Relaxed structures from a DFT study of Ga on Mo's site in MoTe2 (P63/mmc)

They can include metastable forms and reference structures, such as a clean host or a free molecule. Learned potentials proposed many of the starting structures, and made any amorphous part.

A periodic cell (GaMo17Te36, charge -1), relaxed in r2SCAN+rVV10:
54
Lattice="10.6266 0 0 5.3133 9.2029 0 0 0 14.1809" pbc="T T T"
Te 5.364 0.999 1.619
Te 12.403 7.227 1.618
Te 8.908 7.191 1.693
Te 1.864 0.948 1.761
Te 8.828 1.003 1.81
Te 3.439 4.032 1.815
Te 7.076 4.096 1.772
Te 10.616 4.217 1.77
Te 5.312 7.142 1.769
Mo 3.746 1.895 3.539
Mo 6.924 2.012 3.54
Mo 5.272 5.087 3.54
Mo 8.798 5.238 3.544
Mo 12.376 5.374 3.535
Mo 7.157 8.069 3.538
Mo 14.064 8.052 3.546
Mo 10.699 8.226 3.54
Ga 10.68 2.096 3.563
Te 1.865 0.945 5.314
Te 8.815 0.993 5.293
Te 3.435 4.031 5.259
Te 7.075 4.096 5.31
Te 10.612 4.222 5.319
Te 5.313 7.14 5.315
Te 8.907 7.194 5.387
Te 5.365 0.999 5.461
Te 12.397 7.217 5.462
Te 3.54 2.043 8.833
Te 7.088 2.045 8.835
Te 10.628 2.046 8.838
Te 5.305 5.108 8.837
Te 8.85 5.111 8.832
Te 12.395 5.11 8.833
Te 7.08 8.176 8.835
Te 14.173 8.186 8.832
Te 10.624 8.182 8.855
Mo 1.78 1.018 10.631
Mo 5.316 1.038 10.635
Mo 8.857 1.024 10.631
Mo 3.536 4.087 10.632
Mo 7.087 4.09 10.631
Mo 10.625 4.102 10.632
Mo 5.314 7.161 10.632
Mo 8.847 7.153 10.633
Mo 12.412 7.157 10.631
Te 3.537 2.042 12.433
Te 7.092 2.045 12.432
Te 10.628 2.045 12.425
Te 5.306 5.108 12.425
Te 8.85 5.109 12.43
Te 12.395 5.111 12.429
Te 7.08 8.177 12.432
Te 10.626 8.177 12.412
Te 14.173 8.184 12.428

A periodic cell (GaMo17Te36, charge -1, net moment 2 μB), relaxed in r2SCAN+rVV10:
54
Lattice="10.6266 0 0 5.3133 9.2029 0 0 0 14.1809" pbc="T T T"
Te 5.334 0.997 1.652
Te 8.892 7.188 1.673
Te 12.387 7.196 1.659
Te 1.848 0.954 1.76
Te 8.804 0.989 1.793
Te 3.5 4.066 1.803
Te 7.096 4.085 1.769
Te 10.605 4.199 1.763
Te 5.315 7.16 1.759
Mo 3.699 1.948 3.539
Mo 6.938 2.008 3.543
Ga 10.687 2.1 3.55
Mo 5.32 5.117 3.542
Mo 8.814 5.27 3.541
Mo 12.392 5.299 3.54
Mo 7.178 8.066 3.539
Mo 14.084 8.068 3.543
Mo 10.651 8.202 3.541
Te 1.845 0.953 5.314
Te 8.796 0.987 5.302
Te 3.499 4.066 5.278
Te 7.096 4.086 5.315
Te 10.605 4.202 5.324
Te 5.317 7.16 5.324
Te 5.332 0.996 5.43
Te 8.891 7.187 5.407
Te 12.386 7.194 5.423
Te 3.539 2.044 8.834
Te 7.085 2.044 8.834
Te 10.625 2.045 8.838
Te 5.309 5.11 8.839
Te 8.852 5.111 8.833
Te 12.396 5.109 8.832
Te 7.08 8.179 8.835
Te 14.17 8.183 8.832
Te 10.625 8.182 8.852
Mo 1.778 1.021 10.632
Mo 5.315 1.037 10.634
Mo 8.853 1.022 10.632
Mo 3.538 4.088 10.632
Mo 7.089 4.089 10.632
Mo 10.628 4.1 10.632
Mo 5.314 7.163 10.633
Mo 8.848 7.155 10.633
Mo 12.41 7.155 10.631
Te 3.537 2.044 12.433
Te 7.088 2.043 12.433
Te 10.625 2.044 12.425
Te 5.31 5.109 12.425
Te 8.852 5.109 12.43
Te 12.397 5.109 12.43
Te 7.081 8.179 12.431
Te 10.627 8.177 12.414
Te 14.169 8.182 12.431

A periodic cell (GaMo17Te36, charge +1), relaxed in r2SCAN+rVV10:
54
Lattice="10.6266 0 0 5.3133 9.2029 0 0 0 14.1809" pbc="T T T"
Te 8.895 7.183 1.635
Te 1.849 0.85 1.715
Te 5.294 0.994 1.66
Te 7.081 4.089 1.724
Te 10.518 4.255 1.708
Te 5.314 7.142 1.717
Te 12.363 7.168 1.673
Te 3.54 4.093 1.802
Te 8.934 1.062 2.091
Mo 3.643 1.965 3.545
Mo 6.889 2.082 3.546
Ga 11.532 2.576 3.543
Mo 5.387 5.15 3.545
Mo 12.371 5.236 3.545
Mo 8.719 5.305 3.548
Mo 7.18 7.961 3.541
Mo 14.118 7.987 3.547
Mo 10.614 8.185 3.545
Te 8.929 1.059 5.007
Te 3.54 4.092 5.288
Te 1.849 0.848 5.371
Te 5.293 0.992 5.431
Te 7.081 4.089 5.369
Te 10.517 4.249 5.381
Te 5.316 7.141 5.372
Te 12.362 7.165 5.419
Te 8.891 7.186 5.454
Te 3.536 2.046 8.841
Te 7.087 2.039 8.84
Te 10.619 2.042 8.835
Te 5.304 5.107 8.838
Te 8.846 5.109 8.85
Te 12.396 5.108 8.838
Te 7.074 8.175 8.85
Te 14.166 8.186 8.836
Te 10.623 8.181 8.854
Mo 1.767 1.028 10.635
Mo 5.314 1.032 10.636
Mo 8.859 1.026 10.634
Mo 3.54 4.09 10.634
Mo 7.078 4.087 10.635
Mo 10.629 4.088 10.634
Mo 5.307 7.155 10.634
Mo 8.852 7.158 10.634
Mo 12.405 7.157 10.633
Te 3.536 2.045 12.43
Te 7.088 2.039 12.432
Te 10.62 2.041 12.433
Te 5.305 5.106 12.43
Te 8.846 5.106 12.419
Te 12.396 5.108 12.427
Te 7.075 8.174 12.419
Te 10.626 8.177 12.415
Te 14.166 8.184 12.428

A periodic cell (GaMo17Te36, charge +1, net moment 2 μB), relaxed in r2SCAN+rVV10:
54
Lattice="10.6266 0 0 5.3133 9.2029 0 0 0 14.1809" pbc="T T T"
Te 5.32 0.993 1.627
Te 12.375 7.185 1.633
Te 1.845 0.872 1.711
Te 7.069 4.101 1.749
Te 10.539 4.239 1.704
Te 5.313 7.129 1.744
Te 8.912 7.196 1.696
Te 3.499 4.065 1.794
Te 8.914 1.055 2.096
Mo 3.674 1.936 3.546
Mo 6.856 2.061 3.546
Ga 11.507 2.561 3.544
Mo 5.304 5.104 3.546
Mo 8.795 5.246 3.545
Mo 12.373 5.279 3.545
Mo 14.076 7.972 3.547
Mo 7.156 8.057 3.545
Mo 10.693 8.224 3.546
Te 8.911 1.056 4.998
Te 3.498 4.065 5.297
Te 7.07 4.101 5.342
Te 5.314 7.128 5.348
Te 1.845 0.871 5.38
Te 10.54 4.235 5.385
Te 8.913 7.193 5.395
Te 5.319 0.991 5.464
Te 12.375 7.183 5.458
Te 3.537 2.045 8.843
Te 7.088 2.041 8.839
Te 10.619 2.042 8.836
Te 5.304 5.107 8.837
Te 8.845 5.109 8.845
Te 12.395 5.109 8.841
Te 7.075 8.173 8.845
Te 14.169 8.187 8.836
Te 10.624 8.181 8.854
Mo 1.766 1.026 10.633
Mo 5.317 1.032 10.635
Mo 8.859 1.026 10.634
Mo 3.541 4.091 10.634
Mo 7.079 4.088 10.634
Mo 10.626 4.089 10.634
Mo 5.308 7.155 10.634
Mo 8.852 7.158 10.634
Mo 12.407 7.159 10.633
Te 3.536 2.044 12.427
Te 7.09 2.041 12.432
Te 10.62 2.041 12.432
Te 5.305 5.106 12.431
Te 8.845 5.108 12.422
Te 12.396 5.109 12.425
Te 7.077 8.173 12.422
Te 10.626 8.177 12.415
Te 14.168 8.185 12.429

A periodic cell (GaMo17Te36, net moment 1 μB), relaxed in r2SCAN+rVV10:
54
Lattice="10.6266 0 0 5.3133 9.2029 0 0 0 14.1809" pbc="T T T"
Te 5.308 0.994 1.648
Te 1.835 0.872 1.708
Te 7.073 4.097 1.74
Te 10.531 4.231 1.701
Te 5.317 7.131 1.733
Te 8.896 7.186 1.694
Te 12.367 7.177 1.662
Te 3.517 4.079 1.808
Te 8.933 1.058 2.102
Mo 3.645 1.936 3.545
Mo 6.882 2.078 3.547
Ga 11.559 2.592 3.545
Mo 5.352 5.13 3.545
Mo 8.783 5.242 3.546
Mo 12.348 5.254 3.545
Mo 7.15 8.043 3.545
Mo 14.111 7.982 3.545
Mo 10.654 8.208 3.546
Te 8.929 1.063 4.992
Te 3.517 4.079 5.282
Te 1.834 0.87 5.38
Te 5.304 0.993 5.441
Te 7.074 4.098 5.351
Te 10.533 4.229 5.391
Te 5.317 7.13 5.358
Te 8.896 7.185 5.396
Te 12.369 7.177 5.431
Te 3.536 2.045 8.84
Te 7.087 2.04 8.839
Te 10.619 2.042 8.836
Te 5.304 5.107 8.836
Te 8.845 5.109 8.845
Te 12.394 5.107 8.838
Te 7.075 8.174 8.845
Te 14.167 8.185 8.836
Te 10.623 8.18 8.851
Mo 1.767 1.025 10.634
Mo 5.314 1.031 10.636
Mo 8.858 1.025 10.634
Mo 3.539 4.09 10.634
Mo 7.078 4.088 10.635
Mo 10.626 4.089 10.634
Mo 5.308 7.154 10.634
Mo 8.852 7.157 10.634
Mo 12.404 7.157 10.633
Te 3.534 2.044 12.43
Te 7.088 2.04 12.432
Te 10.62 2.041 12.432
Te 5.304 5.106 12.433
Te 8.845 5.108 12.424
Te 12.395 5.108 12.428
Te 7.076 8.174 12.422
Te 10.625 8.177 12.418
Te 14.166 8.184 12.429

A periodic cell (GaMo17Te36, net moment 3 μB), relaxed in r2SCAN+rVV10:
54
Lattice="10.6266 0 0 5.3133 9.2029 0 0 0 14.1809" pbc="T T T"
Te 1.885 0.899 1.716
Te 5.352 1 1.655
Te 10.581 4.261 1.706
Te 8.909 7.196 1.667
Te 12.4 7.213 1.664
Te 3.508 4.07 1.795
Te 7.092 4.086 1.77
Te 5.314 7.153 1.761
Te 8.899 1.045 1.972
Mo 3.685 1.953 3.537
Ga 11.04 2.302 3.495
Mo 5.32 5.115 3.546
Mo 8.807 5.273 3.537
Mo 12.392 5.283 3.535
Mo 7.179 8.052 3.538
Mo 10.661 8.209 3.547
Mo 6.926 2.029 3.569
Mo 14.098 8.045 3.572
Te 1.834 0.912 5.322
Te 8.808 0.992 5.261
Te 3.5 4.066 5.283
Te 7.094 4.099 5.329
Te 10.568 4.209 5.329
Te 5.327 7.144 5.342
Te 8.9 7.189 5.413
Te 12.374 7.178 5.44
Te 5.313 0.992 5.451
Te 3.544 2.049 8.839
Te 7.093 2.047 8.836
Te 10.632 2.049 8.838
Te 5.314 5.112 8.837
Te 8.858 5.114 8.84
Te 12.402 5.113 8.837
Te 7.085 8.182 8.843
Te 14.176 8.188 8.835
Te 10.631 8.185 8.852
Mo 1.779 1.028 10.634
Mo 5.324 1.038 10.634
Mo 8.866 1.03 10.632
Mo 3.548 4.095 10.633
Mo 7.09 4.093 10.632
Mo 10.635 4.098 10.635
Mo 5.318 7.162 10.633
Mo 8.859 7.161 10.633
Mo 12.414 7.162 10.632
Te 3.546 2.049 12.429
Te 7.096 2.046 12.431
Te 10.63 2.047 12.43
Te 5.315 5.112 12.429
Te 8.855 5.113 12.425
Te 12.404 5.114 12.427
Te 7.086 8.18 12.425
Te 10.634 8.182 12.415
Te 14.176 8.188 12.429

A periodic cell (GaMo17Te36, charge -3), relaxed in r2SCAN+rVV10:
54
Lattice="10.6266 0 0 5.3133 9.2029 0 0 0 14.1809" pbc="T T T"
Te 5.348 0.995 1.661
Te 8.906 7.174 1.726
Te 12.405 7.186 1.673
Te 1.847 0.953 1.79
Te 8.819 0.979 1.804
Te 3.511 4.051 1.821
Te 7.108 4.094 1.773
Te 10.627 4.174 1.776
Te 5.342 7.14 1.772
Mo 6.947 2.019 3.544
Mo 14.11 8.044 3.55
Mo 3.708 1.93 3.557
Ga 10.705 2.096 3.551
Mo 5.331 5.103 3.551
Mo 8.859 5.221 3.553
Mo 12.391 5.28 3.552
Mo 7.18 8.09 3.556
Mo 10.677 8.202 3.551
Te 1.86 0.95 5.332
Te 8.834 0.984 5.269
Te 3.511 4.057 5.287
Te 7.109 4.09 5.322
Te 10.63 4.175 5.335
Te 5.34 7.137 5.337
Te 5.36 0.994 5.441
Te 8.908 7.174 5.381
Te 12.407 7.187 5.429
Te 3.537 2.044 8.834
Te 7.09 2.043 8.836
Te 10.624 2.046 8.85
Te 5.31 5.11 8.84
Te 8.852 5.111 8.834
Te 12.395 5.109 8.833
Te 7.079 8.176 8.831
Te 14.17 8.185 8.832
Te 10.625 8.181 8.857
Mo 1.785 1.013 10.637
Mo 5.314 1.043 10.64
Mo 8.847 1.019 10.641
Mo 3.534 4.086 10.639
Mo 7.091 4.087 10.639
Mo 10.626 4.111 10.642
Mo 12.414 7.149 10.638
Mo 5.314 7.166 10.64
Mo 8.842 7.152 10.639
Te 3.535 2.043 12.446
Te 7.089 2.044 12.449
Te 10.626 2.045 12.429
Te 5.309 5.109 12.438
Te 8.848 5.112 12.445
Te 12.397 5.11 12.445
Te 7.082 8.18 12.445
Te 10.626 8.178 12.421
Te 14.169 8.184 12.444

A periodic cell (GaMo17Te36, charge -2, net moment 1 μB), relaxed in r2SCAN+rVV10:
54
Lattice="10.6266 0 0 5.3133 9.2029 0 0 0 14.1809" pbc="T T T"
Te 5.321 0.991 1.62
Te 12.377 7.199 1.633
Te 8.79 0.985 1.747
Te 8.887 7.191 1.675
Te 1.823 0.956 1.777
Te 3.468 4.05 1.822
Te 7.089 4.091 1.763
Te 10.594 4.193 1.764
Te 5.316 7.145 1.758
Mo 3.704 1.903 3.542
Mo 6.915 1.993 3.513
Ga 10.712 2.12 3.548
Mo 5.308 5.104 3.534
Mo 8.821 5.263 3.539
Mo 12.349 5.323 3.537
Mo 7.171 8.075 3.541
Mo 14.064 8.061 3.519
Mo 10.665 8.217 3.532
Te 8.834 1.009 5.223
Te 1.852 0.95 5.33
Te 3.471 4.054 5.254
Te 7.089 4.081 5.296
Te 10.605 4.21 5.336
Te 5.306 7.148 5.309
Te 5.35 0.995 5.437
Te 8.893 7.191 5.401
Te 12.388 7.211 5.425
Te 3.54 2.044 8.825
Te 7.09 2.043 8.828
Te 10.625 2.045 8.833
Te 5.307 5.108 8.83
Te 8.851 5.111 8.824
Te 12.395 5.111 8.824
Te 7.078 8.177 8.825
Te 10.625 8.182 8.847
Te 14.171 8.187 8.824
Mo 1.781 1.017 10.623
Mo 5.316 1.038 10.63
Mo 8.853 1.022 10.629
Mo 3.535 4.087 10.627
Mo 7.088 4.089 10.625
Mo 10.626 4.105 10.626
Mo 5.313 7.163 10.626
Mo 8.845 7.154 10.625
Mo 12.412 7.154 10.626
Te 3.535 2.043 12.429
Te 7.09 2.045 12.432
Te 10.628 2.046 12.419
Te 5.308 5.108 12.421
Te 8.851 5.111 12.425
Te 12.395 5.109 12.427
Te 7.08 8.179 12.426
Te 10.624 8.177 12.408
Te 14.171 8.183 12.428

A periodic cell (GaMo17Te36, net moment 3 μB), relaxed in r2SCAN+rVV10:
54
Lattice="10.6266 0 0 5.3133 9.2029 0 0 0 14.1809" pbc="T T T"
Te 5.277 0.974 1.609
Te 12.349 7.146 1.618
Te 8.734 0.936 1.724
Te 7.084 4.093 1.73
Te 5.327 7.122 1.718
Te 8.883 7.172 1.665
Te 1.783 0.913 1.787
Te 3.483 4.045 1.796
Te 10.553 4.159 1.778
Mo 3.676 1.931 3.544
Mo 6.916 2.015 3.469
Mo 5.314 5.1 3.521
Mo 8.796 5.255 3.54
Mo 12.38 5.273 3.543
Mo 7.163 8.038 3.54
Mo 14.091 8.023 3.469
Mo 10.653 8.194 3.52
Ga 11.019 2.276 3.661
Te 8.927 1.049 5.028
Te 3.502 4.056 5.276
Te 7.082 4.061 5.294
Te 5.297 7.137 5.307
Te 1.908 0.871 5.391
Te 5.368 0.985 5.406
Te 10.579 4.277 5.394
Te 8.905 7.183 5.401
Te 12.405 7.216 5.399
Te 3.535 2.047 8.832
Te 7.08 2.044 8.832
Te 10.615 2.045 8.826
Te 5.3 5.11 8.829
Te 8.839 5.112 8.833
Te 12.391 5.113 8.829
Te 7.069 8.175 8.834
Te 10.619 8.183 8.845
Te 14.163 8.187 8.831
Mo 1.764 1.025 10.621
Mo 5.309 1.034 10.629
Mo 8.852 1.028 10.629
Mo 3.534 4.093 10.627
Mo 7.075 4.093 10.627
Mo 10.62 4.096 10.622
Mo 5.305 7.158 10.627
Mo 8.844 7.158 10.626
Mo 12.4 7.159 10.627
Te 3.527 2.045 12.421
Te 7.08 2.046 12.423
Te 10.62 2.047 12.42
Te 5.299 5.109 12.423
Te 8.844 5.11 12.418
Te 12.387 5.109 12.42
Te 7.073 8.181 12.418
Te 10.618 8.178 12.409
Te 14.163 8.183 12.421

A periodic cell (GaMo17Te36, charge -1, net moment 2 μB), relaxed in r2SCAN+rVV10:
54
Lattice="10.6266 0 0 5.3133 9.2029 0 0 0 14.1809" pbc="T T T"
Te 1.852 0.894 1.678
Te 5.322 0.977 1.671
Te 10.554 4.237 1.677
Te 8.845 7.171 1.651
Te 12.358 7.203 1.677
Te 3.458 4.044 1.782
Te 7.043 4.036 1.79
Te 5.244 7.133 1.77
Te 8.829 1.004 1.935
Ga 10.799 2.16 3.411
Mo 3.635 1.925 3.517
Mo 5.262 5.089 3.546
Mo 8.765 5.255 3.517
Mo 12.338 5.265 3.514
Mo 7.124 8.03 3.519
Mo 10.591 8.174 3.544
Mo 6.892 1.973 3.603
Mo 14.038 8.043 3.595
Te 1.74 0.921 5.255
Te 3.434 4.036 5.265
Te 7.051 4.074 5.322
Te 10.526 4.127 5.258
Te 5.277 7.122 5.339
Te 8.685 0.925 5.424
Te 5.236 0.965 5.439
Te 12.312 7.135 5.429
Te 8.831 7.156 5.4
Te 3.533 2.043 8.822
Te 7.081 2.044 8.815
Te 10.625 2.045 8.826
Te 5.306 5.107 8.827
Te 8.852 5.108 8.822
Te 12.391 5.105 8.82
Te 7.077 8.178 8.823
Te 10.62 8.18 8.839
Te 14.167 8.178 8.815
Mo 1.776 1.019 10.622
Mo 5.313 1.036 10.619
Mo 8.849 1.02 10.612
Mo 3.535 4.087 10.619
Mo 7.086 4.086 10.619
Mo 10.625 4.099 10.624
Mo 5.31 7.16 10.62
Mo 8.846 7.153 10.621
Mo 12.408 7.154 10.617
Te 3.538 2.043 12.419
Te 7.088 2.04 12.418
Te 10.62 2.041 12.414
Te 5.308 5.107 12.415
Te 8.846 5.108 12.416
Te 12.397 5.111 12.417
Te 7.076 8.175 12.416
Te 10.626 8.177 12.402
Te 14.166 8.183 12.417

A periodic cell (GaMo17Te36, charge -2, net moment 1 μB), relaxed in r2SCAN+rVV10:
54
Lattice="10.6266 0 0 5.3133 9.2029 0 0 0 14.1809" pbc="T T T"
Te 8.721 0.951 1.564
Te 5.261 1.022 1.68
Te 12.364 7.144 1.696
Te 5.351 7.165 1.749
Te 8.884 7.201 1.688
Te 1.762 0.953 1.825
Te 3.518 4.09 1.821
Te 7.115 4.124 1.758
Te 10.559 4.159 1.814
Mo 6.999 2.025 3.451
Mo 5.345 5.139 3.548
Mo 14.128 8.123 3.456
Mo 10.625 8.206 3.542
Mo 3.638 2.001 3.593
Mo 12.395 5.231 3.593
Mo 8.827 5.3 3.574
Mo 7.195 8.073 3.577
Ga 11.312 2.464 3.758
Te 9.093 1.167 4.946
Te 3.555 4.109 5.336
Te 7.119 4.065 5.294
Te 5.3 7.193 5.312
Te 5.408 1.033 5.373
Te 8.914 7.212 5.447
Te 12.444 7.26 5.361
Te 1.958 0.879 5.502
Te 10.589 4.351 5.505
Te 7.079 2.045 8.857
Te 10.607 2.048 8.858
Te 3.535 2.055 8.859
Te 5.298 5.117 8.857
Te 8.834 5.117 8.859
Te 12.388 5.12 8.855
Te 7.063 8.181 8.859
Te 10.617 8.191 8.869
Te 14.157 8.195 8.855
Mo 1.765 1.028 10.648
Mo 5.306 1.042 10.661
Mo 8.839 1.028 10.668
Mo 3.525 4.098 10.659
Mo 7.072 4.094 10.654
Mo 10.616 4.108 10.651
Mo 5.298 7.169 10.655
Mo 8.837 7.166 10.652
Mo 12.397 7.16 10.656
Te 10.617 2.053 12.449
Te 8.839 5.119 12.449
Te 10.612 8.182 12.443
Te 3.52 2.051 12.456
Te 7.072 2.052 12.468
Te 5.296 5.116 12.453
Te 12.38 5.114 12.458
Te 7.068 8.19 12.451
Te 14.155 8.183 12.464

A periodic cell (GaMo17Te36, charge -2, net moment 1 μB), relaxed in r2SCAN+rVV10 with forces of up to 0.37 eV/Å left:
54
Lattice="10.6266 0 0 5.3133 9.2029 0 0 0 14.1809" pbc="T T T"
Te 8.669 0.883 1.578
Te 5.224 0.95 1.697
Te 8.83 7.13 1.71
Te 12.317 7.087 1.711
Te 1.706 0.871 1.806
Te 3.461 4.013 1.84
Te 7.056 4.045 1.778
Te 10.495 4.089 1.811
Te 5.283 7.088 1.76
Mo 6.952 1.951 3.481
Mo 14.079 8.058 3.483
Mo 3.583 1.903 3.601
Mo 5.287 5.069 3.565
Mo 8.768 5.218 3.587
Mo 12.323 5.171 3.604
Mo 7.116 8.007 3.584
Mo 10.578 8.142 3.559
Ga 11.46 2.499 3.741
Te 9.039 1.096 4.975
Te 3.492 4.029 5.342
Te 7.058 3.993 5.315
Te 5.24 7.118 5.335
Te 5.351 0.962 5.396
Te 8.849 7.142 5.449
Te 12.389 7.187 5.38
Te 1.871 0.803 5.508
Te 10.517 4.263 5.514
Te 3.532 2.035 8.861
Te 7.081 2.027 8.859
Te 10.61 2.033 8.867
Te 5.299 5.099 8.862
Te 8.838 5.101 8.864
Te 12.39 5.102 8.859
Te 7.065 8.165 8.864
Te 10.617 8.171 8.875
Te 14.157 8.181 8.858
Mo 1.768 1.008 10.656
Mo 5.307 1.023 10.665
Mo 8.839 1.009 10.673
Mo 3.526 4.077 10.662
Mo 7.076 4.074 10.657
Mo 10.619 4.093 10.658
Mo 8.836 7.146 10.659
Mo 12.4 7.141 10.661
Mo 5.298 7.152 10.659
Te 10.613 8.162 12.448
Te 3.522 2.03 12.463
Te 7.073 2.032 12.473
Te 10.618 2.036 12.454
Te 5.299 5.096 12.454
Te 8.84 5.098 12.456
Te 12.385 5.094 12.464
Te 7.068 8.169 12.459
Te 14.157 8.165 12.469

A periodic cell (GaMo17Te36, charge -3), relaxed in r2SCAN+rVV10:
54
Lattice="10.6266 0 0 5.3133 9.2029 0 0 0 14.1809" pbc="T T T"
Te 1.962 0.868 1.582
Te 10.593 4.328 1.583
Te 5.424 1.029 1.704
Te 3.546 4.089 1.744
Te 8.927 7.196 1.688
Te 12.458 7.247 1.718
Te 7.109 4.076 1.786
Te 5.311 7.177 1.784
Te 9.112 1.164 2.171
Ga 11.316 2.443 3.343
Mo 3.647 1.984 3.492
Mo 5.327 5.117 3.536
Mo 8.857 5.237 3.51
Mo 12.388 5.214 3.492
Mo 7.19 8.096 3.509
Mo 10.659 8.204 3.543
Mo 7 2.045 3.624
Mo 14.136 8.101 3.633
Te 1.784 0.935 5.263
Te 3.513 4.073 5.271
Te 7.112 4.13 5.323
Te 10.559 4.128 5.274
Te 5.362 7.148 5.333
Te 5.288 1.017 5.408
Te 12.376 7.128 5.396
Te 8.904 7.181 5.355
Te 8.721 0.933 5.53
Te 3.532 2.035 8.8
Te 7.082 2.035 8.794
Te 10.628 2.039 8.817
Te 5.31 5.103 8.808
Te 8.856 5.103 8.806
Te 12.392 5.097 8.804
Te 7.081 8.168 8.808
Te 10.62 8.173 8.819
Te 14.168 8.174 8.787
Mo 1.783 1.009 10.612
Mo 5.311 1.034 10.606
Mo 8.846 1.01 10.595
Mo 3.538 4.077 10.603
Mo 7.089 4.076 10.608
Mo 10.626 4.097 10.617
Mo 8.848 7.144 10.612
Mo 5.308 7.158 10.61
Mo 12.412 7.151 10.602
Te 3.54 2.039 12.412
Te 7.091 2.032 12.412
Te 10.619 2.033 12.405
Te 5.311 5.104 12.407
Te 8.844 5.102 12.41
Te 12.404 5.108 12.407
Te 7.078 8.166 12.41
Te 10.629 8.174 12.395
Te 14.166 8.183 12.411

A periodic cell (GaMo17Te36, charge -3), relaxed in r2SCAN+rVV10 with forces of up to 0.18 eV/Å left:
54
Lattice="10.6266 0 0 5.3133 9.2029 0 0 0 14.1809" pbc="T T T"
Te 1.894 0.952 1.665
Te 5.362 1.065 1.705
Te 10.575 4.334 1.657
Te 8.886 7.241 1.708
Te 12.406 7.279 1.719
Te 3.497 4.125 1.787
Te 7.072 4.129 1.802
Te 5.283 7.214 1.803
Te 8.951 1.141 2.075
Ga 11.02 2.338 3.415
Mo 3.639 2.014 3.53
Mo 8.822 5.29 3.534
Mo 12.356 5.293 3.526
Mo 7.158 8.14 3.536
Mo 6.929 2.083 3.625
Mo 5.293 5.162 3.559
Mo 14.082 8.123 3.634
Mo 10.628 8.252 3.564
Te 1.77 0.987 5.284
Te 3.475 4.116 5.291
Te 7.077 4.17 5.34
Te 10.542 4.189 5.286
Te 5.269 1.054 5.446
Te 5.324 7.194 5.353
Te 8.869 7.228 5.382
Te 12.345 7.192 5.435
Te 8.716 0.999 5.477
Te 3.533 2.049 8.837
Te 7.085 2.048 8.829
Te 5.311 5.115 8.847
Te 8.856 5.116 8.842
Te 12.392 5.111 8.838
Te 7.082 8.181 8.841
Te 14.169 8.188 8.823
Te 10.627 2.051 8.853
Te 10.621 8.186 8.858
Mo 1.785 1.019 10.645
Mo 5.313 1.05 10.641
Mo 8.844 1.023 10.632
Mo 3.535 4.09 10.639
Mo 7.092 4.087 10.643
Mo 5.311 7.173 10.644
Mo 8.845 7.157 10.646
Mo 12.415 7.16 10.636
Mo 10.626 4.113 10.65
Te 7.092 2.044 12.45
Te 10.621 2.046 12.434
Te 3.539 2.05 12.448
Te 5.311 5.115 12.44
Te 8.845 5.115 12.448
Te 12.402 5.119 12.443
Te 7.08 8.181 12.447
Te 10.63 8.186 12.423
Te 14.167 8.194 12.444

A periodic cell (GaMo17Te36, charge -1, net moment 2 μB), relaxed in r2SCAN+rVV10:
54
Lattice="10.6266 0 0 5.3133 9.2029 0 0 0 14.1809" pbc="T T T"
Te 1.905 0.857 1.642
Te 10.552 4.304 1.634
Te 5.366 1.005 1.695
Te 8.895 7.193 1.669
Te 12.409 7.222 1.714
Te 3.53 4.083 1.78
Te 7.089 4.062 1.781
Te 5.293 7.157 1.769
Te 9.039 1.122 2.13
Ga 11.417 2.512 3.42
Mo 3.633 1.962 3.523
Mo 12.366 5.222 3.521
Mo 8.801 5.265 3.533
Mo 7.16 8.046 3.534
Mo 6.952 2.02 3.609
Mo 5.331 5.122 3.55
Mo 14.116 8.068 3.611
Mo 10.621 8.197 3.553
Te 1.778 0.908 5.321
Te 3.504 4.07 5.282
Te 7.089 4.099 5.338
Te 10.534 4.168 5.33
Te 5.26 0.994 5.432
Te 8.773 0.968 5.351
Te 5.327 7.132 5.355
Te 12.349 7.136 5.415
Te 8.873 7.179 5.408
Te 3.535 2.045 8.831
Te 7.086 2.043 8.829
Te 10.628 2.047 8.834
Te 5.307 5.108 8.829
Te 8.852 5.11 8.835
Te 12.394 5.108 8.831
Te 7.078 8.179 8.836
Te 10.623 8.181 8.842
Te 14.169 8.183 8.826
Mo 1.774 1.024 10.631
Mo 5.315 1.033 10.627
Mo 8.859 1.025 10.623
Mo 3.542 4.09 10.627
Mo 7.083 4.088 10.626
Mo 10.628 4.096 10.633
Mo 5.31 7.157 10.627
Mo 8.852 7.157 10.628
Mo 12.406 7.158 10.625
Te 3.541 2.045 12.426
Te 7.09 2.04 12.425
Te 10.622 2.043 12.427
Te 5.309 5.108 12.425
Te 8.845 5.109 12.419
Te 12.4 5.114 12.424
Te 7.077 8.174 12.42
Te 10.628 8.179 12.414
Te 14.168 8.186 12.424

A periodic cell (GaMo17Te36, charge -1, net moment 2 μB), relaxed in r2SCAN+rVV10:
54
Lattice="10.6266 0 0 5.3133 9.2029 0 0 0 14.1809" pbc="T T T"
Te 1.84 0.881 1.705
Te 5.321 0.999 1.674
Te 10.541 4.233 1.698
Te 8.887 7.184 1.679
Te 12.38 7.185 1.685
Te 3.515 4.076 1.798
Te 7.081 4.082 1.762
Te 5.306 7.147 1.756
Te 8.905 1.045 1.939
Mo 3.641 1.951 3.545
Mo 6.948 2.027 3.547
Ga 11.495 2.554 3.54
Mo 5.332 5.121 3.545
Mo 12.361 5.241 3.543
Mo 8.793 5.255 3.544
Mo 7.163 8.049 3.544
Mo 14.102 8.064 3.55
Mo 10.634 8.195 3.545
Te 8.892 1.039 5.172
Te 3.513 4.075 5.29
Te 7.082 4.084 5.328
Te 5.308 7.146 5.337
Te 1.838 0.882 5.379
Te 5.317 0.997 5.417
Te 10.539 4.222 5.384
Te 8.887 7.182 5.41
Te 12.377 7.178 5.407
Te 3.538 2.045 8.838
Te 7.086 2.041 8.836
Te 10.623 2.044 8.837
Te 5.306 5.108 8.836
Te 8.847 5.109 8.842
Te 12.394 5.109 8.836
Te 7.076 8.175 8.842
Te 10.623 8.181 8.85
Te 14.168 8.185 8.833
Mo 1.773 1.023 10.633
Mo 5.315 1.032 10.636
Mo 8.857 1.025 10.634
Mo 3.539 4.09 10.634
Mo 7.081 4.087 10.634
Mo 10.626 4.095 10.635
Mo 5.308 7.157 10.634
Mo 8.85 7.157 10.634
Mo 12.406 7.157 10.633
Te 3.536 2.044 12.433
Te 7.088 2.04 12.435
Te 10.624 2.043 12.431
Te 5.306 5.107 12.432
Te 8.846 5.108 12.427
Te 12.396 5.11 12.431
Te 7.077 8.176 12.426
Te 10.625 8.177 12.419
Te 14.167 8.184 12.432
